Simulation summary

tetragonal Cu2 Mn1 Rh5 (space group I4/mmm, #139), (100) in-plane biaxial strain of -0.8% / GGA-PBEsol / volume 13 Å³/atom
triclinic Hf1 Pt1 Te4 (space group P1, #1) / r2SCAN+D3(BJ) / volume 29 Å³/atom
monoclinic Ge7 Se6 Te1 (space group C2/m, #12) / GGA-PBEsol / volume 22 Å³/atom
orthorhombic CH$_{3}$Cl (space group Cmc2$_{1}$, #36), at a pressure of 1.5 GPa / r2SCAN+rVV10 / volume 10 Å³/atom
hexagonal Mo1 Ni7 (space group P-6m2, #187), (0001) in-plane biaxial strain of -0.5% / r2SCAN meta-GGA / volume 11 Å³/atom
tetragonal In1 Lu2 Pt2 (space group P4/mbm, #127) / rMS-RPBEl / volume 21 Å³/atom
Sc2AlSb (space group Cmcm) / GGA-PBEsol / volume 23 Å³/atom
Ti2WMoCo8 (space group P3m1), at 3 GPa / GGA-PBEsol / volume 12 Å³/atom
monoclinic Al1 Ga1 In4 P6 (space group Cm, #8) / PET-MAD-S 1.6 (machine-learned potential) / volume 24 Å³/atom
trigonal Ba1 Hg2 Sb2 Sr1 (space group P-3m1, #164), at a pressure of 6 GPa / GGA-PBEsol / volume 27 Å³/atom
rhombohedral ordered Mg$_{0.8}$Zn$_{0.2}$S (space group R-3m, #166) / r2SCAN meta-GGA / volume 17 Å³/atom
ZrTe (space group I41md) / r2SCAN meta-GGA / volume 24 Å³/atom [lab value: ZrTe (P-6m2): volume 23.68 Å³/atom (diffraction)]